crystal  symmetry  case  theory  remark  result  measured
SbSeI  Pnma  Te substituting for I, 12.5% Te  rev-vdW-DF2  -  total magnetic moment per cell 0.998 μB; maximum local spin moment 0.308 μB  -
Ag4Al3(010) slab  Cm, no. 8  5.9 Å slab  r²SCAN+D3(BJ)  -  electronic DOS in a window of about ±0.2 eV centered on the Fermi energy 0.322 states/eV per atom  -
MnPtCu2(100) slab  I4/mmm, no. 139  3.7 Å slab  r2SCAN meta-GGA  -  surface energy γ 1.8 J m⁻²  -
Ti2CoGa3  P63/mmc, no. 194  -  HSE06 hybrid DFT  doubtful: it includes the strain energy of another functional's geometry  ΔE_f -0.5 eV/atom  -
ScPdCu  Cmcm, no. 63  neutral palladium vacancy (VPd), supercell of 36 atoms  BEEF-vdW  -  electronic DOS in a window of about ±0.4 eV centered on the Fermi energy 0.696 states/eV per atom  -
Zr3NbCo8  R3m  -  DFT (PBEsol)  -  electronic DOS in a window of about ±0.4 eV centered on the Fermi energy 1.294 states/eV per atom  -
Pd2Ni2GeSi  P4mm, no. 99  iron atom occupying a nickel lattice site (FeNi), substituted fraction x = 1/8  HSE06 hybrid DFT  -  substitutional energy 2.4 eV  -
La2Ir4CuGa3  P-4m2, no. 115  -  r2SCAN meta-GGA  -  electronic DOS in a window of about ±0.4 eV centered on the Fermi energy 0.427 states/eV per atom  -
LiAlSi2O6  C222, no. 21  germanium atom occupying an aluminum lattice site (GeAl), substituted fraction x = 1/4  HSE06 hybrid DFT  -  substitutional energy 6.5 eV  -
La2Ni2Ga  C2/c, no. 15  -  DFT-LDA  -  electronic DOS in a window of about ±0.4 eV centered on the Fermi energy 0.766 states/eV per atom  -
Ni3AgCu2Al8  Pm, no. 6  -  DFT (PBEsol)  -  electronic DOS in a window of about ±0.4 eV centered on the Fermi energy 0.394 states/eV per atom; enthalpy of mixing ΔH_mix from the R3m end members Ag2CuAl4 and Ni2CuAl4 16.72 meV per atom  -
cesium lead bromide  Cmcm, no. 63  -  DFT (PBEsol)  -  volume 37 A^3/atom  CsPbBr3 (Pnma): volume = 39.83 Å³/atom (diffraction)
RhCo  -  (110) film, about 9 Å thick ({100} on the underlying cubic axes)  HISS  -  electronic DOS in a window of about ±0.2 eV centered on the Fermi energy 0.264 states/eV per atom; spin polarisation of the electronic states near the Fermi level -44.35 %; maximum local spin moment 2.479 μB  -
Zn2Mo3O8  P63mc  -  r²SCAN+rVV10  doubtful: this method may have relaxed the cell to another structure than the given one  ΔE_f -2.0 eV/atom  -
Ti4AuAsN2  P-6m2, no. 187  phosphorus atom occupying an arsenic lattice site (PAs), substituted fraction x = 1/4  r2SCAN meta-GGA  -  substitutional energy -0.5 eV  -
RbAgZnS2  Cmme  -  DFT (PBEsol)  -  conduction-band effective mass 0.34 m_0  -
ilmenite nickel(II) titanate  -  fluorine atom occupying an oxygen lattice site (FO), substituted fraction x = 1/24  r2SCAN meta-GGA  not the ground state  lattice parameter a 5.032 angstrom; c 13.77 angstrom; average distance from the dopant site to its 4 nearest neighbors 2.151 angstrom; volume change per atom 0.718 %  -
Y4PtGa3  P1  neutral Ga vacancy (site 1 of 3), 32-atom cell  r2SCAN meta-GGA  -  largest displacement of a host atom 0.116 angstrom  -
Nb5Se2  I4/mmm, no. 139  free-standing 2D crystal, layer count 1  r2SCAN meta-GGA  -  electronic DOS in a window of about ±0.2 eV centered on the Fermi energy 0.723 states/eV per atom  -
Y4Ir2Pd  R-3m, no. 166  -  HSE06 hybrid DFT  -  calculated energy band gap 0.0 eV  -
MnCr3Pt12  Im-3m, no. 229  -  r2SCAN meta-GGA  -  electronic DOS in a window of about ±0.4 eV centered on the Fermi energy 1.042 states/eV per atom; spin polarisation of the electronic states near the Fermi level 46.50 %; G_VRH 91.70 GPa; aggregate Young's modulus Y (VRH) 243.6 GPa; highest Gamma-point phonon wavenumber of the calculated cell 214.3 1/cm; maximum local spin moment 4.158 μB  -
V3Cr(110) slab  P4/mmm, no. 123  8.2 Å slab  HSE06 hybrid DFT  -  calculated energy band gap 0.0 eV  -
TaSnS3Se  P3m1, no. 156  -  r²SCAN+D3(BJ)  -  electronic DOS in a window of about ±0.4 eV centered on the Fermi energy 0.283 states/eV per atom  -
Sc4ZnN3  P63/mmc, no. 194  -  r²SCAN+rVV10  -  electronic DOS in a window of about ±0.4 eV centered on the Fermi energy 0.361 states/eV per atom  -
LaPd8Cu4  C2/m, no. 12  neutral palladium vacancy (VPd) (14-fold site), supercell of 26 atoms  rev-vdW-DF2  -  electronic DOS in a window of about ±0.4 eV centered on the Fermi energy 0.745 states/eV per atom  -
AgCuHgGeTe4  I-4, no. 82  sodium atom occupying a mercury lattice site (NaHg), substituted fraction x = 1/5  MACE-MPA-0 (machine-learned potential)  -  substitutional energy -1.0 eV  -
Cd7STe6  R3m, no. 160  gallium atom occupying a cadmium lattice site (GaCd) (site 5 of 7), substituted fraction x = 1/21  HSE06 hybrid DFT  -  calculated max. energy gap near E_F 1.025 eV; calculated gap between the highest occupied and lowest unoccupied levels 0.000 eV  -
HfTiSe3Te  P21/m, no. 11  antimony atom occupying a titanium lattice site (SbTi), substituted fraction x = 1/4  PET-OMAD-S (machine-learned potential)  doubtful: it includes the strain energy of another functional's geometry  substitutional energy 2.7 eV  -
RbCu2VS4  Ama2, no. 40  oxygen atom occupying a sulfur lattice site (O_S) (next to 2 Cu and 1 V), substituted fraction x = 1/16  r²SCAN+D3(BJ)  -  calculated max. energy gap near E_F 1.270 eV; calculated gap between the highest occupied and lowest unoccupied levels 1.270 eV  undoped RbCu2VS4 (Ama2): band gap = 1.45 eV (optical measurement)
K3CrH6  Fm-3m, no. 225  -  r2SCAN meta-GGA  -  net magnetization 0.3 μB/atom  -
ordered AlAs0.4Sb0.6(11-20) slab  R3m, no. 160  6.3 Å slab  HSE06 hybrid DFT  -  surface energy γ 0.7 J m⁻²  -
Zr6MnPb2  P-62m, no. 189  -  r2SCAN meta-GGA  -  second-order elastic constant C33 130.4 GPa; second-order elastic constant C44 60.97 GPa; Poisson's ratio (Voigt–Reuss–Hill average) 0.401  -